ordered Ga0.5Al0.5N (Pmmn, #59), at 2 GPa; DFT-PBEsol (remark: without LO-TO splitting); maximum zone-center phonon frequency (no LO-TO splitting) 682 cm-1
Mg3Y (Pm-3m, #221); PET-OMat-S (machine-learned potential); min. optical phonon freq. at Γ (imag. as negative) 157.0 cm-1
AgAlSiS4 (I-4, #82); hybrid DFT (HSE06); theoretical Eg 4.08 eV
Rb2LiIrI2Br4 (C2/m, #12); DFT (LDA) (remark: doubtful: it includes the strain energy of another functional's geometry); ΔE_mix vs. P-3m1 Rb2LiIrBr6 and P-3m1 Rb2LiIrI6 0.733 meV/atom
LaHCl2 (R3m); PET-MAD-S 1.6+D3(BJ) (machine-learned potential); formation energy per atom -2.17 eV/atom
BaLa2O4 (Cmcm, #63); DFT-PBEsol (remark: without LO-TO splitting); maximum zone-center phonon frequency (no LO-TO splitting) 509 cm-1
PbSnSSe (R-3m, #166), -2% biaxial strain in the (0001) plane; DFT (r2SCAN); ΔE vs. the undeformed cell 5.578 meV/atom; average in-plane normal stress (+ tensile, − compressive) -1.682 GPa
Hf2Ti2In (Immm); DFT (r2SCAN); D(E) averaged from about 0.4 eV below to about 0.4 eV above EF 0.989 states/eV per atom; max. Γ phonon freq. (computed cell) 260.6 cm-1; ΔE_mix vs. Immm Ti4In and Immm Hf4In -1.088 meV/atom
Ag2CuAl3 (P3m1, #156); hybrid DFT (HSE06); formation energy per atom -0.06 eV/atom
AuIn2Ag2Sb (R-3m, #166); optB88-vdW; theoretical Eg 0.00 eV
germanium oxide (GeO2) (Pna21, #33), -1% uniaxial strain along [100]; DFT (r2SCAN) (remark: without LO-TO splitting); maximum zone-center phonon frequency (no LO-TO splitting) 953 cm-1 [lab value: unstrained GeO2 (rutile-type, P42/mnm): highest zone-centre phonon 873 cm⁻¹ (300 K, micro-Raman spectroscopy)]
Mg4CuZn (I422, #97); PET-OMat-S (machine-learned potential); elastic stiffness coefficient c44 28.40 GPa; polycrystalline Poisson's ratio ν (Hill average) 0.328
PbSi3Ge4 (R3m, #160); rSCAN (remark: doubtful: it includes the strain energy of another functional's geometry); formation energy per atom 0.16 eV/atom
Ni2Ga2Si (P-3m1, #164); DFT (LDA); D(E) averaged from about 0.2 eV below to about 0.2 eV above EF 0.235 states/eV per atom
Sc2InAlN4 (R-3m, #166); DFT-PBEsol; elastic stiffness coefficient c13 102.9 GPa; elastic stiffness coefficient c33 422.8 GPa; elastic stiffness coefficient c44 107.1 GPa; polycrystalline Poisson's ratio ν (Hill average) 0.257; aggregate compressional wave velocity VP 8.280 km s⁻¹; transverse wave speed cT in a polycrystalline solid 4.736 km s⁻¹
K2SnHfTe2Se2 (P2/m, #10); DFT (LDA) (remark: doubtful: it includes the strain energy of another functional's geometry); ΔE_mix vs. P2/m K2SnHfSe4 and P2/m K2SnHfTe4 28.90 meV/atom